Computed values

Crystal & Symmetry & System & Theory & Remark & Result & expt. \\
\hline
Hf2CoCuGe2 & P3m1 & (0001) surface, no spin & r²SCAN & - & surface energy 1.9 J/m2 & - \\
LaZrGe(001) surface & No. 139 & - & RPBE & on (001), nearest to Ge and La & barrier to splitting gaseous NH3 in RPBE 0.44 eV; barrier to splitting adsorbed NH3 in RPBE 0.92 eV; transition-state energy for splitting NH3 in RPBE 0.44 eV & - \\
SrOsO5 & No. 57 & - & r2SCAN+rVV10 & - & computed band gap 1.5 eV & - \\
CeRuSn & No. 62 & - & r²SCAN & the magnetic order is undecided & largest atomic moment 0.74 μB; magnetisation 0.00 T; size of the spin polarisation at Fermi level 0.0 %; lead of parallel spins over the best other order -1 meV per magnetic atom & CeRuSn (monoclinic CeCoAl-type 3c superstructure, C2/m): saturation moment per atom = 0.2367 μB (single crystal, along c, 1.8 K, vibrating sample magnetometry) \\
CsAs4O6Cl & P6/mmm & - & HSE06+D3 & - & computed least direct gap 4.93 eV; density 4.19 g/cm³; energy above competing phases -22 meV/atom & - \\
ThZnPN & No. 129 & - & HSE & - & computed band gap 1.0 eV & - \\
CuGaI4 & No. 82 & - & HSE & - & computed least direct gap 3.03 eV & - \\
Ba2CaF6 & P21/c & - & r2SCAN+rVV10 & - & net magnetic moment 0.0 μB/atom & - \\
CuBeBr3 & No. 53 & selenium on the bromine site (Se_{Br}) & the study of a defect (r2SCAN+rVV10, against HSE06's band edges) & - & defect's formation energy in mid-gap, under the growth that favours it 0.00 eV; peak energy of the acceptor's emission 1.63 eV; defect's classical barrier to capture 3.20 eV & - \\
Cs5TeCl4 & I4/m & - & r2SCAN+rVV10 & - & density 4.24 g/cm³; energy above competing phases 45 meV/atom; cohesive energy 3.21 eV/atom & - \\
copper aluminum telluride (CuAlTe2) & No. 26 & - & r²SCAN & - & formation energy -0.4 eV/atom & - \\
solid solution of 3 mol% MgTe in ZnTe, P-doped at a level of 10^18.3 cm⁻³, grown under hydrogen (10^0 bar, 1000 °C, anion share 0.25) and thermally annealed at 450 °C & - & - & VASP (PBEsol with hybrid band edges) & - & log10 of the holes per cm³ 18.07; log10 of the compensating charge per cm³ 16.2; log10 of the solubility per cm³ 19.30; supersaturation -0.513 eV & - \\
MgO: MgO with 1 B, 1 C and 1 H added, and 1 O removed, in charge state +2, structure 86f74a & - & - & r²SCAN & - & energy from the start -2.18 eV & - \\
GaP grown in a hydrogen ambient (10^−2 bar, 1000 °C, anion share 0) with Mg at a doping level of 10^18.1 cm⁻³ and given a post-growth anneal at 500 °C & - & - & VASP (PBEsol) & - & log10 of the compensating charge per cm³ 13.29; supersaturation -0.327 eV & - \\
Au on Pd(100) at −2% strain, at 285 K and 0.01 ML/s & - & - & VASP (PBE) & - & descent barrier 0.488 eV; log10 of the islands per cm² 12.62; seed left bare at 1 ML 5.62 %; atoms swapped into the seed 0.0 % & - \\
Ho2CF2 & No. 164 & - & HSE & 4f levels left out & computed least direct gap 2.13 eV & - \\
VFeAs2 & No. 11 & - & r²SCAN & - & largest atomic moment 2.58 μB; magnetisation 0.00 T; size of the spin polarisation at Fermi level 0.0 %; lead of parallel spins over the best other order -75.1 meV per magnetic atom & - \\
DyOs2SiC & No. 63 & hydrogen interstitial defect (H_{i}) & r²SCAN & 4f moments left out & binding energy of one added H atom -0.53 eV; volume that one added H atom takes up 2.2 Å³; change of the cell's net moment with one H atom added 0.00 μB & - \\
Pd8AuBi & No. 83 & - & r2SCAN+rVV10 & - & net magnetic moment 0.0 μB/atom & - \\
Ca2ZnSi2O7 & P-421m & - & r2SCAN+rVV10 & - & net magnetic moment 0.0 μB/atom & - \\
ScSiTe & No. 63 & - & GGA-PBE & - & formation energy -0.7 eV/atom & - \\
Ca5YPt2 & No. 2 & - & r²SCAN & - & net magnetic moment 0.0 μB/atom & - \\
NbC on 2.15 nm HfO2 and 0.4 nm SiO2, cap plane with 1 Al and 2 Zr, oxygen plane with 3 vacant, contact plane with 4 vacant, second plane with 2 N & - & - & GGA-PBE & - & work of separation 7.88 J/m² & - \\
TaTe2Cl2(001) surface & No. 2 & - & r2SCAN+rVV10 & - & surface energy 0.1 J/m2 & - \\